Simulation summary

Calculations on HfMoN2 (hafnium molybdenum nitride) in P3m1, #156 with WC yield a density of states within about 0.4 eV of the Fermi level of 0.393 states/eV per atom.
With rVV10, we obtain for Si2C3 in R3m a lattice constant a of 2.817 Å, a lattice constant c of 45.17 Å, a density of 2.959 g/cm³ and a mean distance to the nearest neighbour of 1.747 Å.
With PET-OMAD-S (machine-learned potential), we obtain for SnSi5C6 in Cm, #8 a bulk modulus of 196 GPa.
With PBEsol+D3(BJ), we obtain for Cs2AuPBr6 in P4/mmm, #123 (using the Cs2AuPI6 cell parameters) (remark: doubtful: the k-mesh, or the interpolation on it, may be too coarse) a density of states within about 0.2 eV of the Fermi level of 0.189 states/eV per atom.
With optB88-vdW, we obtain for TaWMo3P5 (tantalum tungsten molybdenum phosphide) in P3m1, #156 a density of states within about 0.2 eV of the Fermi level of 0.393 states/eV per atom.
With DFT-r2SCAN, we obtain for Sn2GeSiO8 in Cmm2 a lowest optical phonon at the zone centre (negative if imaginary) of 147.3 cm⁻¹.
Calculations on anti-CdI2-type Ti2O in P-3m1, #164 (-4.5% (0001) biaxial strain) with SCAN yield a density of states within about 0.2 eV of the Fermi level of 0.374 states/eV per atom and a mean Fermi velocity of 3.841 10⁵ m/s.
Calculations on BaFe2PbO6 (barium iron lead oxide) in P4/mmm, #123 (-2.4% (001) biaxial strain) with DFT-PBEsol yield a strain normal to the (001) plane of 2.181 %.
With DFT-PBE, we obtain for Ni3Au2Cd3 in Pmmm (-0.8% biaxial strain in the (001) plane) a density of states within about 0.2 eV of the Fermi level of 0.422 states/eV per atom, an energy relative to the unstrained cell of 0.983 meV/atom and a mean in-plane stress, positive in tension of -1.147 GPa.
Calculations on B5P3As2 in R3m, #160 (-1.5% strain applied along the [0001] axis) with DFT-PBEsol yield an energy relative to the unstrained cell of 3.404 meV/atom and a uniaxial stress, positive in tension of -5.832 GPa.
With rSCAN, we obtain for intermetallic Pt2AuCuAl12 in P3m1, #156 (20 GPa) a density of states within about 0.4 eV of the Fermi level of 0.298 states/eV per atom.
Calculations on ordered Hf0.5Ti0.5O2 in Pmmm, #47 with rSCAN yield a calculated band gap of 2.26 eV. When Hf0.5Ti0.5O2 (orthorhombic, Pbcn) is measured, the optical gap is 3.42 eV (nanostructure, nanocrystalline sputtered film, allowed indirect transition, optical transmission).
With MACE-MPA-0 (machine-learned potential), we obtain for SrCaTa2O6 in I-42m (+3% biaxial strain in the (110) plane, other dimensions held) an energy relative to the unstrained cell of 30.19 meV/atom and a mean in-plane stress, positive in tension of 11.35 GPa.
With DFT-PBEsol, we obtain for a 2D form of WReS3Se a mean distance to the nearest neighbour of 2.404 Å, a height between the outermost atoms of 3.448 Å, a lattice constant a of 3.131 Å, a lattice constant b of 5.474 Å and a mean distance from the Re site to its 6 nearest neighbours of 2.412 Å.
With DFT-r2SCAN, we obtain for ordered CdS0.5Se0.5 in R3m, #160 a density of 5.148 g/cm³, a mean distance to the nearest neighbour of 2.574 Å, a lattice constant a of 4.247 Å, a lattice constant c of 41.62 Å and a mean distance from the Cd site to its 4 nearest neighbours of 2.602 Å.
Calculations on Sr2ZrTiO6 in Amm2 with DFT (LDA) (remark: doubtful: it includes the strain energy of another functional's geometry) yield an energy of formation of -3.69 eV per atom.
Calculations on SbB3N4 in Imm2, #44 with r²SCAN+D3(BJ) yield a calculated band gap of 0.00 eV.
Calculations on Mg2SnGeO6 in R3, #146 with DFT-PBE yield a hole mass (harmonic mean over directions) of 2.005 m_e.
Calculations on AlB2-type MgB2 in P6/mmm (at 6 GPa) with PW91 yield a density of states within about 0.2 eV of the Fermi level of 0.230 states/eV per atom, a mean Fermi velocity of 8.402 10⁵ m/s, a Drude plasma energy (mean over directions) of 7.159 eV, a Drude plasma energy (in the basal plane) of 7.233 eV, a Drude plasma energy (along c) of 7.010 eV and a resistivity times mean free path, ρλ (mean over directions) of 8.852 10⁻¹⁶ Ω m². In the lab, MgB2 (P6/mmm) shows a plasma energy of 6.3 eV (roughly, along c, from the spectral weight below 1.7 eV, at room temperature, by ellipsometry and reflectivity, on a single crystal). In the lab, MgB2 (P6/mmm) at ambient pressure shows a plasma energy of 6.3 eV (in the basal plane, 295 K, ellipsometry and reflectivity).
Calculations on Cs4Sn3S3 (cesium tin sulfide) in Fmm2, #42 with DFT-PBEsol yield a calculated band gap of 0.00 eV.
Calculations on a 2D form of Zr2As2ClBr with DFT (LDA) (remark: doubtful) yield an electron affinity of 3.97 eV.
Calculations on ScB3N4 in Imm2, #44 (3 GPa) with GFN1-xTB (tight binding) (remark: doubtful: it relaxed to a cell whose proportions differ from the given one's by over 8%) yield a volume of 8.3 Å³ per atom.
Calculations on SnHgSeTe in Pm with DFT-PBEsol yield a density of 8.099 g/cm³, a mean distance to the nearest neighbour of 2.886 Å, a lattice constant a of 4.154 Å, a lattice constant b of 4.148 Å, a lattice constant c of 6.257 Å and a β of the conventional cell of 90.64 °.
Calculations on PbZrO3 (lead zirconium oxide) in P4mm, #99 (-2.25% biaxial strain in (001), no Poisson relaxation) with DFT-PBE yield a mean distance to the nearest neighbour of 2.129 Å, a shortest distance from O to its first shell of neighbours of 1.974 Å and a longest distance from O to its first shell of neighbours of 2.069 Å.